Computed values

Crystal; Space group; Case; experiment; Theory; Remark; Result
O₃SnZr₂; P-6m2, no. 187; -; -; MACE-MPA-0 (machine-learned potential); doubtful: it relaxed to a cell whose proportions differ from the given one's by over 8%; formation energy -2.14 eV per atom
AlInO₃; R3m, no. 160; -; -; SevenNet-0 (machine-learned potential); -; "elastic constant C44 91.36 GPa; Poisson's ratio (Hill average) 0.312; longitudinal speed of sound in a polycrystal 7.086 km/s; transverse speed of sound in a polycrystal 3.705 km/s; elastic Debye temperature 550.6 K"
TaGe2; I4/mmm; -; -; PET-OMAD-S (machine-learned potential); -; lowest optical phonon at the zone centre (negative if imaginary) 152.6 cm⁻¹
ordered Ta₀.₅Nb₀.₅C; P-6m2, no. 187; -2.4% equibiaxial strain in (0001), other strain components zero; -; LDA; -; "mean distance to the nearest neighbour 2.210 Å; shortest distance from Nb to its first shell of neighbours 2.215 Å; longest distance from Nb to its first shell of neighbours 2.215 Å"
Ga2SeS; P-6m2; -; -; PET-OMat-S+D3(BJ) (machine-learned potential); -; lowest optical phonon at the zone centre (negative if imaginary) 20.46 cm⁻¹
ordered Ge₀.₇₅Sn₀.₂₅; P3m1, no. 156; -; -; PBEsol; -; density of states within about 0.2 eV of the Fermi level 0.098 states/eV per atom
TiSiO4; I-4; +1% biaxial strain in the (110) plane; -; rigid-ion Morse (force field); -; volume 20.1 Å³ per atom
cubic perovskite O₃PbTi; -; relaxed from Pmmm; O3PbTi (P4mm): volume = 12.62 Å³/atom (298 K, diffraction); PBEsol; -; volume 12.1 Å³ per atom
AlLiS₂; P3m1, no. 156; (0001) biaxial strain, ε = -1.5%; -; PET-OMat-S (machine-learned potential); without LO-TO splitting; highest zone-center phonon frequency 567 cm⁻¹
W3AlC2; P63/mmc; +0.75% biaxial strain in the (0001) plane; -; LDA; -; volume 12.2 Å³ per atom
ordered Sc₀.₆Ga₀.₄N; I4/mmm, no. 139; (001) biaxial strain, ε = -2.4%; -; PBE; -; mean in-plane stress, positive in tension -9.879 GPa
ordered Ga₀.₅Al₀.₅N; P3m1, no. 156; (11-20) biaxial strain, ε = -0.75%; -; r²SCAN; -; computed smallest direct gap 3.442 eV
NiSi2; Fm-3m; -; -; MS2; -; "density of states within about 0.2 eV of the Fermi level 0.296 states/eV per atom; mean Fermi velocity 6.305 10⁵ m/s"
PtSi; P2₁3, no. 198; -; PtSi (Pnma): volume = 14.95 Å³/atom (diffraction); r²SCAN; -; volume 15.0 Å³ per atom
ordered Hf₀.₅Zr₀.₅N; P4/mmm, no. 123; -; -; PBEsol; -; lowest optical phonon at the zone centre (negative if imaginary) 177.4 cm⁻¹
Sr2ScTaO6; P4/mmm; -; -; PBE; -; computed band gap 1.47 eV
ordered Mg₀.₅Cd₀.₂₅Zn₀.₂₅O; P4/mmm, no. 123; (110) biaxial strain, ε = +2%; -; MACE-MPA-0 (machine-learned potential); without LO-TO splitting; highest zone-center phonon frequency 519 cm⁻¹
CoNiSi; F-43m, no. 216; -; -; LDA; -; mean Fermi velocity 2.731 10⁵ m/s
Sr4As2O; I4/mmm; -; -; MACE-MPA-0 (machine-learned potential); -; "shear modulus (Hill average) 28.78 GPa; Young's modulus (Hill average) 72.03 GPa; elastic constant C11 101.2 GPa; elastic constant C12 23.85 GPa; elastic constant C13 26.01 GPa; elastic constant C33 81.70 GPa"
As₂AuBa₂Pt; P-6m2, no. 187; (11-20) biaxial strain, ε = -1.5%; -; PBEsol; -; computed band gap 0.00 eV
Si3C; P-4m2; +2.4% biaxial strain in the (001) plane; -; r²SCAN; -; lowest optical phonon at the zone centre (negative if imaginary) 206.7 cm⁻¹
LaV12B6; R-3m; -; -; PBE; -; net magnetic moment 0.00 μB per atom
CoMnO₆Sn₂; R3, no. 146; (0001) biaxial strain, ε = -1.2%; -; MACE-MPA-0 (machine-learned potential); -; "energy relative to the unstrained cell 3.144 meV/atom; mean in-plane stress, positive in tension -3.438 GPa"
c-BN; -; -2.4% axial strain in the [110] direction; unstrained BN (F-43m): volume = 5.91 Å³/atom (diffraction); non-SCC DFTB (tight binding); -; volume 6.2 Å³ per atom